DFT results

[LDA] B2 LiTl: formation energy = -0.3 eV/atom [experiment: formation enthalpy = -53.6 kJ/mol (B2)]
[PBEsol] rhombohedral ordered Ba0.5Ca0.5TiO3 (R3): static dielectric constant = 18
[LDA] orthorhombic NbMo4Si (Amm2), uniaxially strained by +2% along [001]: density of states within about 0.2 eV of the Fermi level = 0.829 states/eV per atom
[PBEsol] MgPtZnIn (F-43m): volume = 17 Å³/atom
[rVV10] CdNS3 (R-3): elastic constant C33 = 43.48 GPa, elastic constant C44 = 8.42 GPa, highest zone-centre vibration of the computed cell = 728.7 cm⁻¹, Poisson's ratio (Hill average) = 0.333
[PBEsol] HfNi2Ga (Fm-3m): electron-phonon coupling constant λ = 0.966, electrons' mean free path at 300 K = 1.858 nm
[r²SCAN+SOC] orthorhombic ZrWN (Imma): formation energy = -0.7 eV/atom
[vdW-DF-cx] triclinic HgSc2SeTe3 (P1): electron effective mass = 0.43 m_e
[PBEsol] orthorhombic In2AlBAs4 (Amm2), +2.25% biaxial strain in (001), no Poisson relaxation (remark: without LO-TO splitting): highest zone-center phonon = 499 cm-1
[PBEsol+SOC] GaSn (P-6m2): calculated band gap = 0.0 eV
[evGW0@PBEsol] orthorhombic LaScO3 (Pnma), +1.6% biaxial strain in the (001) plane, other dimensions held: calculated smallest direct gap = 7.197 eV [experiment: unstrained LaScO3 (Pnma): band gap = 6.0 eV (onset of optical conductivity)]
[HSE06+D3(BJ)] BiAlO3 (R-3): lowest optical phonon at the zone centre (negative if imaginary) = 113.6 cm⁻¹